{"formula": "hexagonal Pt2B", "sg": "No. 194", "xc": "LDA", "heat of formation [eV atom⁻¹]": -0.2}
{"formula": "orthorhombic V4Ag11KO16", "sg": "No. 61", "xc": "r2SCAN0", "heat of formation [eV atom⁻¹]": -1.4}
{"formula": "NiSO4·H2O", "sg": "C2/c", "xc": "r2SCAN+D4", "heat of formation [eV atom⁻¹]": -1.4}
{"formula": "cyanospinel potassium zinc cyanide", "xc": "revPBE+D3", "heat of formation [eV atom⁻¹]": -0.1, "experiment": "formation enthalpy = -100 kJ/mol (298 K)"}
{"formula": "rock-salt lutetium mononitride", "xc": "vdW-DF2", "heat of formation [eV atom⁻¹]": -1.8, "experiment": "formation enthalpy = -72.2 kcal/mol (NaCl type)"}
{"formula": "K2ReH9", "sg": "P-62m", "xc": "r2SCAN+rVV10", "heat of formation [eV atom⁻¹]": -0.3}
{"formula": "rhombohedral boron subphosphide (B6P)", "sg": "No. 166", "xc": "SCAN", "heat of formation [eV atom⁻¹]": -0.3, "experiment": "formation enthalpy = -129.7 kJ/mol (298 K, from white phosphorus; uncertainty up to 25 kcal/mol; assumed Debye temperature used, vapour equilibrium)"}
{"formula": "rock-salt yttrium antimonide", "xc": "GGA-PBEsol", "heat of formation [eV atom⁻¹]": -1.2, "experiment": "formation enthalpy = -50 kcal/mol (NaCl type)"}
{"formula": "aluminum arsenide (AlAs)", "xc": "r²SCAN", "heat of formation [eV atom⁻¹]": -0.6, "experiment": "formation enthalpy = -120 kJ/mol (298 K, thermochemical tables)"}
{"formula": "orthorhombic HgTlCl3", "sg": "No. 62", "xc": "LDA", "heat of formation [eV atom⁻¹]": -0.9}
{"formula": "PbCu2O2", "sg": "C2/c", "xc": "BEEF-vdW", "heat of formation [eV atom⁻¹]": -0.7}
{"formula": "orthorhombic Li2Mo2O11Se2", "sg": "No. 31", "xc": "PBE+D3", "heat of formation [eV atom⁻¹]": -1.6}
{"formula": "lillianite (Bi2Pb3S6)", "xc": "SCAN", "heat of formation [eV atom⁻¹]": -0.4}
{"formula": "monoclinic gallium sesquisulfide", "xc": "revPBE+D3", "heat of formation [eV atom⁻¹]": -0.7, "experiment": "formation enthalpy = -516.3 kJ/mol (298 K)"}
{"formula": "zinc-blende beryllium telluride", "xc": "vdW-DF2", "heat of formation [eV atom⁻¹]": -0.4}
{"formula": "monoclinic indium(III) bromide (InBr3)", "sg": "No. 12", "xc": "r²SCAN", "heat of formation [eV atom⁻¹]": -1.0, "experiment": "formation enthalpy = -428.8 kJ/mol (at 298 K)"}
{"formula": "CePt", "sg": "Cmcm", "xc": "B3LYP", "heat of formation [eV atom⁻¹]": -1.5, "experiment": "formation enthalpy = -207.6 kJ/mol, or -1.076 eV/atom (298 K, high temperature calorimetry)"}
{"formula": "monoclinic LaCOB (Ca4LaO(BO3)3)", "sg": "No. 8", "xc": "r2SCANh", "heat of formation [eV atom⁻¹]": -3.2}
{"formula": "chalcopyrite LiInTe2", "sg": "I-42d", "xc": "vdW-DF2", "heat of formation [eV atom⁻¹]": -0.7}
{"formula": "LaB4", "sg": "P4/mbm", "xc": "vdW-DF2", "heat of formation [eV atom⁻¹]": -0.5}
{"formula": "melilite-type CdSr2Ge2OS6", "xc": "BLYP", "heat of formation [eV atom⁻¹]": -1.3}
{"formula": "CuAl2-type NiZr2", "xc": "revPBE+D3", "heat of formation [eV atom⁻¹]": -0.3, "experiment": "formation enthalpy = -93.61 kJ/mol (298 K, direct synthesis calorimetry)"}
{"formula": "CoTiO3", "sg": "R-3", "xc": "GGA-PBEsol", "heat of formation [eV atom⁻¹]": -2.1, "experiment": "formation enthalpy = -1207.5 kJ/mol (trigonal, 298 K)"}
{"formula": "delta-TiH2", "sg": "Fm-3m", "xc": "optB86b-vdW", "heat of formation [eV atom⁻¹]": -0.5, "experiment": "formation enthalpy = -144.4 kJ/mol (powder, experimental value quoted from a compilation)"}